[HSE] AgGaTeSe (Cc): calculated electronic band gap = 1.3 eV
[HSE] Ca2ZrTiSi2O10 (P-1): calculated electronic band gap = 5.0 eV
[HSE] PrPdH4 (Cmcm) (remark: 4f levels left out): calculated electronic band gap = 0.0 eV
[DD-r²SCANH with spin-orbit coupling] HgBeS2 (I-42d): calculated electronic band gap = 2.8 eV
[HSE] Sr4GeN4 (C2/c): calculated electronic band gap = 2.0 eV
[G0W0 with spin-orbit coupling] Sr4Nb2O9 (P-3c1): calculated electronic band gap = 6.1 eV
[HSE] PrAlO3 (R-3c) (remark: 4f levels left out): calculated electronic band gap = 5.5 eV
[HSE06+D3] Ca2Ga2SeS4 (P-3m1): calculated electronic band gap = 1.2 eV
[DD-r²SCANH with spin-orbit coupling] Zr3N4 (Pnma): calculated electronic band gap = 2.0 eV; vs experiment: band gap 1.8 eV (optical absorption)
[HSE] GaAl2P3 (Cc): calculated electronic band gap = 2.3 eV
[HSEsol] SrAl2O4 (P2_1): calculated electronic band gap = 5.9 eV; vs experiment: optical gap 6.5 eV (onset of fundamental absorption in VUV spectra)
[HSE] Li6NBr3 (P2_1/c): calculated electronic band gap = 3.5 eV
[r²SCAN] TbMnSi (P4/nmm) (remark: 4f levels left out): calculated electronic band gap = 0.0 eV
[DD-RSH-CAM with spin-orbit coupling] BeTe (F-43m): calculated electronic band gap = 2.7 eV; vs experiment: band gap 2.8 eV
[HSE] La3In2Ga3O12 (Ia-3d): calculated electronic band gap = 4.6 eV
[HSE] Cu2InAlSe3S (P1): calculated electronic band gap = 1.6 eV
[HSE] SrCaGe (Pnma): calculated electronic band gap = 0.9 eV
[G0W0 with spin-orbit coupling] BSe (R-3m): calculated electronic band gap = 3.1 eV
[HSEsol] ZrSnTe4 (Cmc21): calculated electronic band gap = 0.6 eV
[HSE06+D3] AlGeTe3 (P-31m): calculated electronic band gap = 1.4 eV
[HSE] K3AlO3 (C2/m): calculated electronic band gap = 4.5 eV
[HSE] Cu2SiS3 (P21/c): calculated electronic band gap = 2.5 eV; vs experiment: Cu2SiS3 (Cc): band gap 2.56 eV (powder)
[TASK] In3AlN4 (Cm): calculated electronic band gap = 1.4 eV
[HSE] CuGaSnS4 (I-4): calculated electronic band gap = 2.2 eV